First-principles data

- Y4HfZr3O14 (R-3m, no. 166): GGA-PBEsol cell volume per atom 12.8 Å3/atom
- RbKOsO2F4 (Cm, no. 8), at 16 GPa: HSE cell volume per atom 12.5 Å3/atom
- Ba2CrNbO6 (Fm-3m), +1.6% uniaxial strain along [111]: WC (remark: not the ground state) cell volume per atom 12.9 Å3/atom
- SrCaCu4O6 (Pmm2, no. 25): r²SCAN cell volume per atom 12.7 Å3/atom
- Co3Ni4 (I4/mmm, no. 139), +1.6% uniaxial strain along [001]: MEAM (force field) cell volume per atom 11.0 Å3/atom
- NiRh2S4 (Fd-3m): PET-OMat-S (machine-learned potential) cell volume per atom 16.4 Å3/atom
- NiVO4 (C2/m, no. 12), -1.5% uniaxial strain along [010]: GGA-PBEsol (remark: doubtful) cell volume per atom 10.7 Å3/atom
- CoPt2Fe (P4/mmm, no. 123): r²SCAN cell volume per atom 13.7 Å3/atom
- TaB12 (Fm-3m, no. 225): PET-OMat-S (machine-learned potential) cell volume per atom 7.6 Å3/atom
- Ga2PN (Pmc21, no. 26): r²SCAN cell volume per atom 15.4 Å3/atom
- KIBr2 (R-3m, no. 166): GGA-PBEsol cell volume per atom 48.1 Å3/atom
- Na4Li4HfZrO8 (P-1, no. 2): GGA-PBEsol cell volume per atom 11.9 Å3/atom
- HfMn2Sb2 (I4/mmm): GGA-PBEsol cell volume per atom 18.7 Å3/atom
- FeMn3Ni3 (R3m): GGA-PBEsol cell volume per atom 10.3 Å3/atom
- Mo2IrCo5 (Amm2, no. 38): GGA-PBEsol cell volume per atom 11.7 Å3/atom
- ordered SnS0.5Se0.5 (P-4m2, no. 115): r²SCAN cell volume per atom 28.2 Å3/atom
- ZrZnPbAl (Pmmm, no. 47), -0.8% biaxial strain in the (001) plane: GGA-PBEsol cell volume per atom 19.1 Å3/atom
- LaInHgTe3 (Cmcm, no. 63): GGA-PBEsol cell volume per atom 32.2 Å3/atom
- HfNiGe2 (Pmn21, no. 31), -3% biaxial strain in the (100) plane: PET-OMAD-S (machine-learned potential) cell volume per atom 15.1 Å3/atom
- perovskite SrNbNO2: r²SCAN cell volume per atom 13.0 Å3/atom
- Rb4SiO4 (P-1), -1% uniaxial strain along [100]: GGA-PBEsol cell volume per atom 19.8 Å3/atom
- NiPtAg4Cu10 (Pm), +3% uniaxial strain along [001]: r²SCAN cell volume per atom 13.4 Å3/atom
- C7H7NO2S4 (P21/c): r2SCAN+D4 cell volume per atom 12.0 Å3/atom; vs expt.: volume = 11.97 Å³/atom (100 K, diffraction)
- HfPd9Sn2 (P4/mmm, no. 123): BEEF-vdW cell volume per atom 16.7 Å3/atom